First-principles data

Q: What does PBEsol give for trigonal CIn2NTi4 (space group P-3m1) ([11-20] axis strained uniaxially by +3%)?
A: The mean strain normal to the load axis is -0.621 %.

Q: What does PBEsol give for tetragonal AlFe2Mn (space group I4/mmm) (biaxially strained by +0.75% in the (100) plane)?
A: The net magnetization is 0.00 μ_B/atom.
When unstrained AlFe2Mn (Fm-3m) is measured, the saturation moment per atom is 0.395 μB (magnetization).